Crystal & Space group & Case & Functional & Remark & Result & experimental value \\
\hline
TiSnS$_3$Se & P3m1 & biaxially strained by +0.8% in the (0001) plane & PBE+D3(BJ) & - & cell parameter a 3.587 Å; cell length c 11.50 Å; density 4.427 g/cm3; mean nearest-neighbor separation 2.524 Å; shortest Se nearest-neighbour distance 2.597 Å; longest Se–neighbour distance in the first coordination sphere 2.597 Å & - \\
GeSb$_2$Te$_4$ & R-3m & biaxially strained by -2.4% in the (0001) plane & GGA-PBEsol & - & strain energy 5.683 meV/atom; average in-plane normal stress (+ tensile, − compressive) -1.000 GPa & - \\
W$_2$Ir$_3$Co$_3$ & Amm2 & - & PET-OMat-S (machine-learned potential) & - & formation enthalpy -0.22 eV/atom & - \\
Ge$_2$SiC & P-6m2 & at a pressure of 6 GPa & PBE0 & - & calculated band gap 0.00 eV & - \\
AlN & P6$_3$/mmc & at a pressure of 1.5 GPa & mBJ & - & calculated lowest direct bandgap 3.892 eV & AlN (F-43m): smallest direct gap = 5.93 eV (film, spectroscopic ellipsometry) \\
TiSiC$_2$ & P3m1 & - & GGA-PBEsol & - & formation enthalpy -0.13 eV/atom & - \\
In$_6$GaTe$_6$Se & R3m & biaxially strained by -1% in the (0001) plane & GGA-PBEsol & - & lattice strain perpendicular to the (0001) planes 1.119 % & - \\
ordered TiSi$_{0.5}$Ge$_{0.5}$ & Pmmm & biaxially strained by +1% in the (001) plane & PET-OMat-S (machine-learned potential) & - & strain energy 2.402 meV/atom; average in-plane normal stress (+ tensile, − compressive) 2.421 GPa & - \\
CdI2-type MgI2 & P-3m1 & +2.4% biaxial strain in the (0001) plane & PBE+D3 & doubtful & electron effective mass 0.50 m0 & - \\
beta-Si$_3$N$_4$ & - & - & HSE & - & calculated band gap 5.75 eV & Si3N4 (amorphous): band gap = 5.0 eV (stoichiometric) \\
4H-SnS$_2$ & P6$_3$mc & - & HSE & - & calculated lowest direct bandgap 2.223 eV & SnS2 (CdI2 type, P-3m1): smallest direct gap = 2.88 eV (single crystal, forbidden direct transitions, optical absorption) \\
NiCoIn & P6$_3$/mmc & keeping the NiAuIn lattice & GGA-PBE & - & N(E) within ~0.2 eV of E$_F$ 1.550 states/eV per atom; degree of spin polarisation around E$_F$ -64.43 %; max. atomic spin moment m$_s$ 1.444 μB & - \\
ZrMoC$_2$ & R-3m & - & PET-OMat-S (machine-learned potential) & - & volume per atom 11.5 Å3/atom & - \\
Ta$_6$BSi$_2$ & P-62m & - & PET-OMat-S (machine-learned potential) & - & Hill-averaged shear modulus G$_H$ 119.5 GPa; Young's modulus E in the Hill approximation 301.4 GPa; c$_{11}$ 375.9 GPa; c$_{12}$ 147.6 GPa; c$_{13}$ 135.3 GPa; c$_{33}$ 312.6 GPa & - \\
V$_2$NbCN$_2$ & Immm & - & GGA-PBEsol & - & N(E) within ~0.2 eV of E$_F$ 0.649 states/eV per atom & - \\
CsPbCl$_2$Br & P4/mmm & biaxially strained by +2.4% in the (100) plane & rSCAN & - & strain energy 7.389 meV/atom; average in-plane normal stress (+ tensile, − compressive) 1.276 GPa & - \\
Ca$_2$PF & R-3m & - & GGA-PBE & - & cell parameter a 4.077 Å; cell length c 17.92 Å; density 2.514 g/cm3; mean nearest-neighbor separation 2.783 Å & - \\
CdGa$_2$O$_4$ spinel & - & - & PBE0@PBE & - & calculated band gap 3.95 eV & band gap = 3.5 eV (powder, diffuse reflectance) \\
ordered Si$_{0.5}$Ge$_{0.5}$ & P2$_1$/m & biaxially strained by -2% in the (001) plane & MACE-MPA-0 (machine-learned potential) & - & strain energy 9.256 meV/atom; average in-plane normal stress (+ tensile, − compressive) -3.480 GPa & - \\
B2NP & P3m1 & +1% uniaxial strain along [0001] & GGA-PBEsol & without LO-TO splitting & highest-frequency Γ mode without LO–TO splitting 932 cm^-1 & - \\
Ga2GeSiO7 & Cm & on the lattice of In2GeSiO7 & GGA-PBE & doubtful & hole eff. mass (directional harmonic avg.) 3.101 m0 & - \\
α-Li$_3$N & - & - & DFT-LDA & - & electron effective mass 0.37 m0 & - \\
SnMoSSe3 & P3m1 & - & DFT-LDA & - & formation enthalpy -0.35 eV/atom & - \\
Cs$_4$CdNi$_3$F$_{12}$ & R-3m & (0001) plane strained biaxially by +3.6%, remaining dimensions unchanged & r²SCAN & - & max. atomic spin moment m$_s$ 1.754 μB; strain energy 12.96 meV/atom; average in-plane normal stress (+ tensile, − compressive) 3.612 GPa & - \\